AlInNSb [P3m1] | LDA | theoretical bandgap 0.00 eV
Al2SSe [P3m1], 2D slab, 2-layer slab | HSE06@PBE | theoretical bandgap 2.52 eV
AlAs4GaIn2 [Cm] | PBE | theoretical bandgap 0.00 eV
CdHgS4Zn2 [Pm] | HSE06@PBE | theoretical bandgap 1.86 eV
(0 1 0)-oriented Ge5SSe2Te2 surface [Cm], 4.0 Å slab | HSE06 | theoretical bandgap 1.40 eV
(1 0 0)-oriented Au2CuPt3 surface [C2/m], 8.5 Å slab | PBE | theoretical bandgap 0.00 eV
SSeW [P-3m1], 2D slab, 2-layer slab | HSE06@PBE | theoretical bandgap 1.58 eV; vs experiment: SSeW (P3m1): optical gap = 1.89 eV (film, 1 layer, 4 K, reflectance contrast and photoluminescence)
alpha-GeSe [Pnma], sheet, 1 layer | r2SCAN | theoretical bandgap 1.29 eV; vs experiment: GeSe (Pnma): band gap = 1.26 eV (nanostructure, 4 layers, diffuse reflectance)
(11-20)-oriented As2Ga5P3 surface [R3m], 4.0 Å slab | r2SCAN+D4 | theoretical bandgap 2.07 eV; vs experiment: bulk GaAs0.4P0.6 (alloy, F-43m): band gap = 2.1 eV (300 K)
B2CTe [R3m], 2D slab, 4-layer slab | rVV10 | theoretical bandgap 0.00 eV
1T-PtSe2 [P-3m1], sheet, 3 layers | rev-vdW-DF2 | theoretical bandgap 0.00 eV; vs experiment: PtSe2 (1T, P-3m1): optical gap = 0.83 eV (few layers, 2 layers, 4.5 K, spectroscopic ellipsometry)
NaBiS2 [Fdd2], (010) surface, 11.6 Å film | PBE | theoretical bandgap 0.91 eV; vs experiment: NaBiS2 (alloy, Fm-3m): band gap = 1.4 eV (nanostructure, optical absorption)
(0001)-oriented hexagonal tantalum disilicide surface, 4.4 Å slab | r2SCAN | theoretical bandgap 0.00 eV; vs experiment: bulk TaSi2 (P6422): band gap = 0 eV (a metal, no gap)
gallium(II) sulfide [P-6m2], 2D slab, 4-layer slab | HSE06@PBE | theoretical bandgap 2.44 eV; vs experiment: GaS (hexagonal layered, P63/mmc): optical gap = 3.02 eV (few layers, film, 2 layers, UV-visible absorption spectroscopy)
(11-20)-oriented Al2GaSb3 surface [P3m1], 8.8 Å slab | PBE0@PBE | theoretical bandgap 1.94 eV
Se5Te [C2] | PBE0@PBE (remark: doubtful: the step to a band edge, which was taken from another method's bands, may not hold here) | theoretical bandgap 1.34 eV